First-principles data

When rhombohedral AuScS2 (space group R-3m) (start: r²SCAN) is calculated with GW (G0W0@r²SCAN), the theoretical band gap is 2.6 eV.

When tetragonal Hf3SiO8 (space group I-42m) is calculated with HSE06, the theoretical band gap is 6.3 eV.

When orthorhombic UNiIr (space group Imma) is calculated with r²SCAN, the theoretical band gap is 0.0 eV.

We ran r²SCAN+rVV10 on wurtzite BeTe (space group P63mc) and found that its theoretical band gap is 2.5 eV. Measurements on BeTe (F-43m) find a band gap of 2.8 eV (indirect).

We ran r²SCANh on PbZn11W12O48 (space group C2) and found that its theoretical band gap is 3.0 eV.

We ran HSE06 on monoclinic NaLaScSbO6 (space group Pc) and found that its theoretical band gap is 5.7 eV.

We ran r²SCAN+U on triclinic Ca8Mo15O32Se (space group P1) and found that its theoretical band gap is 1.5 eV.

We ran r²SCAN+rVV10 on brannerite-type MgV2O6 (space group C2/m) and found that its theoretical band gap is 2.9 eV.

We ran HSE06 on rhombohedral CoSnF6 (space group R-3) and found that its theoretical band gap is 4.1 eV.

When YAG (Y3Al5O12) (space group Ia-3d) is calculated with HSE06, the theoretical band gap is 6.3 eV. Experiment gives it an optical gap of 6.2 eV (garnet, approximate, ultraviolet absorption).

When monoclinic BiTiO3Br (space group C2/m) is calculated with r²SCAN+rVV10, the theoretical band gap is 2.5 eV.

We ran HSE06 on Sr(PF6)2 (space group P-4m2) and found that its theoretical band gap is 10.2 eV.

When monoclinic Pb2ZnO2Cl2 (space group C2/m) is calculated with r²SCAN+rVV10, the theoretical band gap is 2.9 eV.

When monoclinic ordered Zr0.5Ti0.5O2 (space group P2/c) (no spin) is calculated with r²SCAN+rVV10, the theoretical band gap is 3.5 eV. In experiments on Zr0.5Ti0.5O2 (alloy, Pbcn), the band gap is 3.65 eV (diffuse reflectance at room temperature).

When orthorhombic BaSbF5 (space group Pbcm) is calculated with HSE06, the theoretical band gap is 6.1 eV.

We ran r²SCANh on tetragonal V2SiO5 (space group I41/amd) and found that its theoretical band gap is 2.2 eV.

When monoclinic TiSn9O20 (space group C2/m) is calculated with G0W0 with spin-orbit coupling, the theoretical band gap is 3.6 eV.

When triclinic CrCd12As23 (space group P1) is calculated with HSE06, the theoretical band gap is 0.0 eV.

We ran r²SCAN on rhombohedral ScInO3 (space group R-3) and found that its theoretical band gap is 3.9 eV.

When monoclinic Ra3Co2O7 (space group P2/c) is calculated with HSE06, the theoretical band gap is 1.4 eV.

We ran HSE06 on tetragonal AgCuAl2Se4 (space group I-4) and found that its theoretical band gap is 2.2 eV.

We ran r²SCAN+rVV10 on orthorhombic Ag3InSb2 (space group Cmcm) and found that its theoretical band gap is 0.0 eV.

We ran HSE06 on La36W5SbO72 (space group P-1) and found that its theoretical band gap is 0.0 eV.

When monoclinic Ga2Te3 (space group Cc) is calculated with HSE06, the theoretical band gap is 1.4 eV. Experiment gives Ga2Te3 (sphalerite type, F-43m) a band gap of 1.1 eV.